## VCsSe3 (space group No. 20), (110) slab, 12.9 Å thick layer
HSE06 results
remark: doubtful: it includes the strain energy of another functional's geometry
surface energy per unit area: 0.10 J/m²

## BeGeN2 (space group Pna21)
HISS results
theoretical bandgap: 6.04 eV
expt.: BeGeN2 (Pmc21): band gap 4.9 eV (powder, diffuse reflectance)

## Al4SrO7 (space group No. 15)
HSE06 results
theoretical largest spacing between adjacent energy levels near the Fermi level: 5.561 eV
theoretical HOMO-LUMO gap: 5.561 eV
expt.: Al4SrO7 (C2/c): optical gap 5.11 eV (powder, doped with 15% Dy3+, combustion synthesis, UV absorption)

## TaNb2Mo3 (space group Amm2), (010) surface, 8.0 Å film
PET-OMAD-S (machine-learned potential) results
surface energy per unit area: 3.16 J/m²

## PtCuCaGe2 (space group No. 119), (100) slab, 8.4 Å thick layer
OFR2 results
E_vac − E_F: 3.94 eV

## LiNbIrAl (space group F-43m), (110) surface, 4.3 Å film
MACE-MPA-0+D3(BJ) (machine-learned potential) results
surface energy per unit area: 2.38 J/m²

## Mg6Ba2SiGe2 (space group No. 38)
PBEsol results
589 nm reflectivity: 55.65 %
refractive index n (λ = 589 nm): 3.652
extinction coefficient at 589 nm: 3.361
refractive index n (λ = 193 nm): 0.583
extinction coefficient at 193 nm: 1.618

## CsCl-type CoTi, point defect In_{Ti}, 1 in every 16 substituted
LDA results
electronic density of states near the Fermi level (within about 0.4 eV): 1.269 states/eV per atom
spin polarisation in the vicinity of the Fermi level: 4.27 %
total spin magnetic moment of the cell: 5.607 μB
largest local magnetic moment (spin contribution): 0.518 μB

## Al3Ga2PtSc3 (space group No. 189), (10-10) slab, 11.5 Å thick layer
HSE06 results
electronic density of states near the Fermi level (within about 0.2 eV): 0.447 states/eV per atom

## AlGa7N5As3 (space group No. 156), point defect Pb_{Ga} (next to 1 N), 1 in every 14 substituted
LDA results
electronic density of states near the Fermi level (within about 0.4 eV): 0.095 states/eV per atom

## ferroelectric TaLiO3, point defect Pt_{Li}, 1 in every 8 substituted
r2SCAN results
total spin magnetic moment of the cell: 1 μB
largest local magnetic moment (spin contribution): 0.638 μB

## Zr2PdAl (space group P4/mmm), (110) surface, 8.5 Å film
r2SCAN results
electronic density of states near the Fermi level (within about 0.2 eV): 0.959 states/eV per atom

## Hf5TiN5 (space group C2/m)
PBEsol results
formation energy: -1.72 eV per atom

## Ga2YLa (space group No. 123), (110) slab, 5.1 Å thick layer
r²SCAN+SOC results
E_vac − E_F: 2.96 eV

## AgKCsSb (space group No. 40), (110) slab, 10.2 Å thick layer
r2SCAN results
mean NN distance: 3.118 angstrom
z_max − z_min of the slab's atomic positions: 9.501 angstrom
shortest interatomic distance: 2.654 angstrom

## Li3SbS4 (space group No. 121), point defect W_{Sb}, 1 in every 8 substituted
HSE06 results
substitutional energy: -0.13 eV